PBE run on CdCoO2 [P4/mmm, No. 123] (remark: not the ground state) finished: volume = 11.9 Å³ per atom
PET-OMAD-S (machine-learned potential) run on MgZn3O4 [P3m1], +2% biaxial strain in the (0001) plane finished: volume = 12.0 Å³ per atom
PBE+U run on Sr2Y2Fe4O11 [Cmmm] finished: volume = 12.4 Å³ per atom
EAM (force field) run on PdCu7 [Pmm2, No. 25] finished: volume = 12.4 Å³ per atom
PBE+D3(BJ) run on SbVAs2F2 [P-6m2], -4.5% biaxial strain in the (0001) plane finished: volume = 15.3 Å³ per atom
PBEsol run on Ga5AlN6 [P3m1, No. 156], uniaxial strain ε = +1% along [11-20] finished: volume = 11.3 Å³ per atom
r²SCAN+rVV10 run on ZnSnO2 [P4mm, No. 99], under an applied pressure of 2 GPa finished: volume = 15.5 Å³ per atom
r²SCAN+rVV10 run on 3C-germanium carbide finished: volume = 11.9 Å³ per atom
PBE run on zinc blende cadmium telluride finished: volume = 36.6 Å³ per atom [measured: volume 34.01 Å³/atom (diffraction)]
rev-vdW-DF2 run on MoSbI [P-6m2, No. 187] finished: volume = 24.2 Å³ per atom
SevenNet-0 (machine-learned potential) run on NaYZr2O6 [Amm2, No. 38] finished: volume = 14.5 Å³ per atom
SevenNet-l3i5 (machine-learned potential) run on ordered Hf0.25Zr0.75Se2 [Pmm2, No. 25] (remark: doubtful: it relaxed to a cell whose proportions differ from the given one's by over 8%) finished: volume = 24.1 Å³ per atom
PBEsol run on ScInO2Se [P2/m, No. 10], under an applied pressure of 15 GPa finished: volume = 14.6 Å³ per atom
r²SCAN+rVV10 run on Ta2Re2SeTe7 [P3m1, No. 156] finished: volume = 25.9 Å³ per atom
MACE-MPA-0+D3(BJ) (machine-learned potential) run on Ta2O5 [Pbam] (remark: doubtful: it relaxed to a cell whose proportions differ from the given one's by over 8%) finished: volume = 16.6 Å³ per atom [measured: Ta2O5 (Pmmm): volume 12.73 Å³/atom (diffraction)]
PBEsol run on CrReS4 [P2/m, No. 10] finished: volume = 14.6 Å³ per atom